Simulation summary

Calculations on trigonal Mn1 Sb2 W1 (space group P-3m1) (at 3 gigapascals) with DFT (PBE) yield an atomic volume of 19.8 Å³ per atom. With PBE+D3(BJ), we obtain for NaCl-type LuSe (remark: without LO-TO splitting) a maximum zone-center phonon frequency (no LO-TO splitting) of 199 cm-1. Calculations on cubic Al1 Os2 Ta1 (space group Fm-3m) (lattice fixed to that of VOs2Al) with DFT (PBEsol) yield a lowest zone-center optical phonon frequency (negative if imaginary) of 200.8 cm-1. Calculations on trigonal Ga2 Ge1 Mn1 Te5 (space group P3m1) with rev-vdW-DF2 yield a total magnetic moment per atom of 0.39 μ_B/atom. With DFT (PBE), we obtain for trigonal C1 Ge2 Si3 (space group P3m1) (under biaxial strain of +3% in the (0001) plane) an electronic DOS in a window of about ±0.2 eV centered on the Fermi energy of 0.091 states/eV per atom. Calculations on cubic Fe3 Pb1 (space group Fm-3m) with MACE-MPA-0 (machine-learned potential) (remark: without LO-TO splitting) yield a maximum zone-center phonon frequency (no LO-TO splitting) of 191 cm-1. With DFT (PBE), we obtain for tetragonal In1 N5 Sc2 Y2 (space group I4/mmm) an atomic volume of 13.2 Å³ per atom. With hybrid DFT (HSE06), we obtain for a 2D sheet of Hf1 S2 Se2 Sn1 (lattice fixed to that of TiSnS2Se2) a computed electronic band gap of 0.00 eV. With r²SCAN+rVV10, we obtain for WMoTe4 (space group P-6m2) (remark: doubtful: it includes the strain energy of another functional's geometry) a relative energy vs. P-3m1 ordering of 0.030 meV atom⁻¹. With DFT (PBEsol), we obtain for hexagonal ordered Si0.5Ge0.5 (space group P63mc) (under biaxial strain of -4.5% in the (11-20) plane) a lowest zone-center optical phonon frequency (negative if imaginary) of 42.92 cm-1. Calculations on orthorhombic Au1 F4 Sc1 (space group Cmmm) with PET-MAD-S 1.6+D3(BJ) (machine-learned potential) (remark: without LO-TO splitting) yield a maximum zone-center phonon frequency (no LO-TO splitting) of 556 cm-1. With DFT (PBEsol), we obtain for cubic SrTiO3 (space group Pm-3m) ([110] axis strained uniaxially by -2.4%) (remark: without LO-TO splitting) a maximum zone-center phonon frequency (no LO-TO splitting) of 569 cm-1. Measurements on unstrained SrTiO3 (cubic perovskite, Pm-3m) find a highest zone-centre phonon of 546 cm⁻¹ (earlier experimental reports). With PBE0, we obtain for Ge2STe (space group Cm) (+2% biaxial strain in the (001) plane, other dimensions held) a computed Eg^dir of 1.722 eV. With Stillinger-Weber (force field), we obtain for rhombohedral ordered CdS0.5Se0.5 (space group R3m) (under biaxial strain of -2% in the (0001) plane) an E_strain of 8.499 meV atom⁻¹ and a mean in-plane stress σ∥ (positive = tensile) of -2.663 GPa. Calculations on orthorhombic Ca3 F8 Mg1 (space group Cmmm) (under biaxial strain of -3% in the (010) plane) with PET-MAD-S 1.6+D3(BJ) (machine-learned potential) yield an atomic volume of 11.9 Å³ per atom. Calculations on a 2D sheet of As4 Br3 P3 (uniaxial strain of +2.4% parallel to the shortest primitive vector) with DFT (PBEsol) (remark: doubtful) yield an electron affinity χ of 4.74 eV. Calculations on tetragonal Ir1 Ni2 (space group I4/mcm) with revPBE yield an electronic DOS in a window of about ±0.4 eV centered on the Fermi energy of 1.653 states/eV per atom, a DOS spin polarization near EF of -19.97 % and a maximum local spin moment of 0.383 μB. With DFT (PBE), we obtain for rhombohedral Al1 Mg1 O4 Sc1 (space group R3m) (under biaxial strain of +1% in the (0001) plane) an atomic volume of 11.2 Å³ per atom. With DFT (PBE), we obtain for rhombohedral Al2 O3 (space group R3m) (under biaxial strain of -2% in the (0001) plane) a computed electronic band gap of 4.35 eV. When unstrained Al2 O3 (phase not stated) is measured, the band gap is 9.0 eV (bulk). With PBE+D3(BJ), we obtain for CuH4GaO4 (space group P2/m) an atomic volume of 8.5 Å³ per atom. With r²SCAN+rVV10, we obtain for ReSSe (space group P-6m2) (remark: doubtful: it includes the strain energy of another functional's geometry) an enthalpy of formation of -0.24 eV per atom. Calculations on Bi3Te2Se (space group P3m1) (-4.5% uniaxial strain along [1-100], other dimensions held) with PBE+D3(BJ) yield an average nearest-neighbour interatomic distance of 2.994 Å, a d_min(Se–first shell) of 2.863 Å and a maximum distance from Se to its first-shell neighbors of 3.080 Å. With DFT (r2SCAN), we obtain for tetragonal C1 Ca2 La1 P1 (space group P4mm) (under biaxial strain of +1.5% in the (001) plane, other dimensions fixed) an E_strain of 4.023 meV atom⁻¹ and a mean in-plane stress σ∥ (positive = tensile) of 1.710 GPa. With DFT (r2SCAN), we obtain for TaVO5 (space group Pm) an a-axis length of 3.790 Å, a cell parameter along the b axis of 3.630 Å, a unit-cell edge length c of 6.449 Å, a density ρ of 5.976 g cm⁻³, an average nearest-neighbour interatomic distance of 1.810 Å and a lattice parameter β (conventional cell) of 102.4 deg. Calculations on ellisite (Tl3AsS3) (space group R3m) with DFT (PBE) yield an atomic volume of 29.2 Å³ per atom. Experiment gives it a volume of 26.41 Å³/atom (diffraction). With optB86b-vdW, we obtain for AlGaN2 (space group P3m1) (-1.5% uniaxial strain along [1-100]) a direction-averaged hole mass mh (harmonic mean) of 0.593 mₑ, an E_strain of 2.382 meV atom⁻¹ and a uniaxial stress (+ tensile, − compressive) of -4.520 GPa. Calculations on a 2D sheet of As1 P1 (under an in-plane biaxial strain of +1.5%) with DFT (PBEsol) yield an E_strain of 4.082 meV atom⁻¹ and an avg. in-plane σ2D (tension > 0) of 1.111 N/m. Calculations on C14 Nb2Co3Si with DFT (PBE) yield a maximum local spin moment of 0.000 μB. Calculations on Ti2NbCN2 (space group P3m1) with SevenNet-l3i5 (machine-learned potential) yield a lowest zone-center optical phonon frequency (negative if imaginary) of 144.7 cm-1. Calculations on trigonal S2 Te1 Zn3 (space group P3m1) (under biaxial strain of +1% in the (0001) plane) with PET-OMAD-S (machine-learned potential) yield an E_strain of 1.730 meV atom⁻¹ and a mean in-plane stress σ∥ (positive = tensile) of 1.240 GPa. Calculations on monoclinic B2 N1 P1 (space group Cm) (under biaxial strain of +0.75% in the (001) plane) with DFT (PBE) yield a direction-averaged hole mass mh (harmonic mean) of 0.406 mₑ. Calculations on Cd3In2GeO8 (space group Cm) (-1.5% biaxial strain in the (001) plane) with DFT (PBEsol) yield a computed electronic band gap of 0.39 eV.